{"compound": "rock-salt lithium iodide", "method": "DFT-r2SCAN", "elastic constant C33 [GPa]": 34.5, "elastic constant C44 [GPa]": 14.2, "elastic constant C66 [GPa]": 14.2, "lab value": "C44 = 13.5 GPa (300 K)"}